## hexagonal Kr (P6₃/mmc)
rVV10 results
calculated direct band gap: 6.770 eV
measured: Kr (Fm-3m): optical gap = 10.17 eV (n=1 exciton in vacuum-ultraviolet absorption)

## tetragonal BeZnSn₂As₄ (I4̄2m)
HSE06 results
calculated direct band gap: 0.943 eV
median optical transition energy: 4.217 eV

## orthorhombic Ga₆AlSb₃As₄ (Imm2)
HSE06 results
calculated direct band gap: 0.877 eV

## monoclinic CH₃BCl₅NSi (P2₁/m)
B3LYP results
calculated direct band gap: 6.886 eV

## rhombohedral C₄F₆ (R3̄m), +2% biaxial strain parallel to (0001)
r2SCAN results
calculated direct band gap: 6.587 eV

## trigonal Cs₂La₂TeSe₃ (P3m1), +3% (112̄0) biaxial strain, out-of-plane dimension fixed
PBEsol results
calculated direct band gap: 1.969 eV

## C9H8BrNS (P-1), at 0.5 GPa
HSE06+D3 results
remark: doubtful: the cells may differ in a second way, such as a distortion that only some of them made, so their differences needn't come from the stated change
calculated direct band gap: 3.048 eV

## monoclinic Bi₄STe₅ (Cm)
HSE06+D3(BJ) results
calculated direct band gap: 0.887 eV

## rutile SnO₂ (P4₂/mnm)
rVV10 results
calculated direct band gap: 0.403 eV
measured: band gap = 3.8 eV (rutile, powder, UV-vis-NIR diffuse reflectance)

## cubic KVBr₆ (F4̄3m)
rSCAN results
calculated direct band gap: 0.397 eV

## rhombohedral In₅GaAlN₇ (R3m), -1% uniaxial deformation along [0001]
MS0 results
calculated direct band gap: 0.859 eV

## trigonal GaAl₃N₂P₂ (P3m1), -0.75% biaxial strain parallel to (112̄0)
HSE12 results
calculated direct band gap: 0.328 eV

## tetragonal K₂TeBrCl₅ (I4mm), +1.2% uniaxial deformation along [100]
HSE06 results
remark: doubtful: this method may have relaxed the cell to another structure than the given one
calculated direct band gap: 3.447 eV
strain energy: -0.518 meV/atom
σ (uniaxial, tension positive): 0.175 GPa

## monoclinic H₂HgF₄ (C2/m)
HSE06+D3(BJ) results
calculated direct band gap: 5.106 eV

## fluorite-type SiO₂
r²SCAN+D3(BJ) results
calculated direct band gap: 2.687 eV
measured: SiO2 (P42/mnm): optical gap = 8.75 eV (single crystal, 290 K, optical absorption threshold)

## triclinic C₁₄H₁₂N₂O₄ (P1̄)
RS-DDH results
calculated direct band gap: 5.399 eV

## VPO5 (P42/mbc), +2% uniaxial strain along [001], other dimensions held
PBEsol results
calculated direct band gap: 1.768 eV

## triclinic C₁₅H₁₅N₃O₂ (P1̄), pressurized to 4 GPa
r²SCAN+D3(BJ) results
calculated direct band gap: 1.367 eV

## 4H-GaSe, -2.4% uniaxial deformation along [11̄00]
HSE06+D3 results
calculated direct band gap: 2.167 eV
strain energy: 4.025 meV/atom
σ (uniaxial, tension positive): -2.261 GPa
measured: GaSe (P63mc): band gap = 3.5 eV (film, 1 layer, 77 K, scanning tunnelling spectroscopy)

## monoclinic RbCdInI₄Br₂ (C2), +0.75% biaxial strain parallel to (001)
DD-RSH-CAM results
calculated direct band gap: 4.122 eV

## monoclinic SnTiBr₆ (C2/m)
SCAN results
calculated direct band gap: 0.932 eV

## monoclinic C₄H₂N₁₀O₇ (Pc), pressurized to 6 GPa
HSE06+D3(BJ) results
calculated direct band gap: 3.426 eV
hole conductivity effective mass (directional harmonic mean): 2.645 m₀

## trigonal BaCaCu₂As₂ (P3̄m1)
HLE17 results
calculated direct band gap: 0.608 eV

## monoclinic Cd₂ZnO₂Cl₂ (C2/m)
r2SCAN results
calculated direct band gap: 2.124 eV